Simulation summary

## OsBa2P2 (I4/mmm)
DFT-PBEsol results
calculated density: 5.999 g/cm^3
⟨dNN⟩: 2.596 Å
lattice parameter along the a axis: 4.523 Å
lattice parameter c: 14.26 Å
average P-site bond length (first coordination sphere): 2.207 Å

## CrCoTlO6 (P312)
SOGGA results
ΔHf: -1.19 eV/atom

## Al4SiC4 (P63mc), -2% biaxial strain in the (0001) plane
DFT-HSE06 results
theoretical lowest direct band-gap energy E_dir: 2.712 eV
harmonic mean of the directional hole effective masses: 0.978 m₀
strain energy per atom: 14.56 meV/atom
average of the two in-plane principal stresses (tension taken as positive): -10.91 GPa
lab value: unstrained Al4SiC4 (hexagonal wurtzite-type Al4SiC4, P63mc): smallest direct gap = 3.2 eV (phase modulated spectroscopic ellipsometry)

## Rh2FeS4 (P-1), [001] axis strained uniaxially by +1%
HISS results
magnetic moment per atom: 0.00 μB/atom

## Al2Ga5Sb7 (I-4m2), [001] axis strained uniaxially by +1.2%
DFT-PBEsol results
theoretical lowest direct band-gap energy E_dir: 0.298 eV

## GaCoInF6 (C2)
PBEsol+DMFT results
theoretical electronic band gap: 4.17 eV

## V2HfN2 (Immm), cell parameters taken from HfTi2N2
PET-OMAD-S (machine-learned potential) results
Hill shear modulus: 83.72 GPa
Young's modulus (Voigt–Reuss–Hill average): 208.4 GPa
ν (Hill average): 0.245
polycrystalline P-wave velocity: 5.393 km s⁻¹
transverse wave speed cT in a polycrystalline solid: 3.136 km s⁻¹
Debye temperature from elastic constants: 452.1 K

## Co3FeTi12 (C2/m), biaxially strained by -1% in the (001) plane
EAM (force field) results
average volume per atom: 15.8 A^3/atom

## W4Se5Te3 (P3m1)
r2SCAN+D3(BJ) results
average volume per atom: 22.3 A^3/atom

## CuMo3 (Pm-3n)
DFT-HSE06 results
theoretical electronic band gap: 0.00 eV

## ferrocene (C10H10Fe) (P21/c), P = 1 GPa
HSE06+D3(BJ) results
theoretical electronic band gap: 4.91 eV

## AlPt6Cr (P4/mmm)
DFT-r2SCAN results
average volume per atom: 14.8 A^3/atom

## TiMo2WSe8 (P3m1), [11-20] axis strained uniaxially by +3.6%
r2SCAN+D3(BJ) results
lattice parameter along the a axis: 3.345 Å
lattice parameter c: 25.73 Å
calculated density: 6.875 g/cm^3
⟨dNN⟩: 2.524 Å
d_min(Mo–first shell): 2.521 Å
longest Mo bond length in the first coordination shell: 2.555 Å

## PtPdSi2 (P21/m), -3% biaxial strain in the (100) plane
DFT-r2SCAN results
lattice parameter along the a axis: 5.767 Å
b-axis lattice constant: 3.454 Å
lattice parameter c: 5.844 Å
calculated density: 10.21 g/cm^3
⟨dNN⟩: 2.420 Å
d_min(Pd–first shell): 2.433 Å

## In2Co2Ir2ZrHf (P-4m2), biaxially strained by -2.4% in the (001) plane
v2-sregTM results
magnetic moment per atom: 0.25 μB/atom

## Mo2TiS6 (Cm)
rev-vdW-DF2 results
average DOS within approximately ±0.2 eV of the Fermi level: 0.416 states/eV per atom

## LaNaK2F6 (P4/mcc)
DFT-r2SCAN results
theoretical electronic band gap: 5.58 eV

## LiHSe (Cc)
HSE06+BSE results
optical transition energy (median): 6.292 eV

## Rh2YB2C (I4/mmm)
DFT-PBEsol results
softest optical mode frequency at q = 0 (negative if unstable): 107.1 cm-1

## zirconium(IV) sulfide, free-standing 2D crystal, cell parameters taken from SnS2
HSE06@PBE results
theoretical lowest direct band-gap energy E_dir: 2.890 eV

## MoRuS4Cl (P4/nmm)
vdW-DF2 results
softest optical mode frequency at q = 0 (negative if unstable): -88.38 cm-1

## SiGe (P-6m2)
GW (G0W0@r2SCAN) results
theoretical lowest direct band-gap energy E_dir: 1.441 eV

## HgSn3STe3 (R3m)
DFT-r2SCAN results
theoretical electronic band gap: 0.00 eV

## GaRuMn2N (P4/mmm)
DFT-PBEsol results
average volume per atom: 11.2 A^3/atom

## Pd4La2GeSb3 (P-4m2)
DFT-PBEsol results
ΔHf: -0.91 eV/atom

## ilmenite-type zinc metagermanate (R-3), strained +1.5% in shear between [1-100] and [0001]
DFT-HSE06 results
electron effective mass: 0.27 m₀

## strontium superoxide (P2/m)
DFT-r2SCAN results
remark: doubtful
lattice parameter c: 6.151 Å

## MoTa3Si2 (Fmm2)
WC results
average DOS within approximately ±0.2 eV of the Fermi level: 0.796 states/eV per atom

## HfN (P63/mmc), started as NiAs type
DFT-PBEsol results
average volume per atom: 11.8 A^3/atom
lab value: HfN (Fm-3m): volume = 11.53 Å³/atom (diffraction)

## InAlGa6As7Sb (Cm), under uniaxial strain of -1.5% in the [001] direction, other dimensions fixed
DFT-HSE06 results
theoretical electronic band gap: 1.17 eV

## SnMg2Te4 (I-42m)
optPBE-vdW results
Debye temperature from elastic constants: 152.1 K

## δ-tantalum mononitride
DFT-HSE06 results
average DOS within approximately ±0.2 eV of the Fermi level: 0.311 states/eV per atom
mean Fermi velocity ⟨vF⟩: 12.06 10⁵ m/s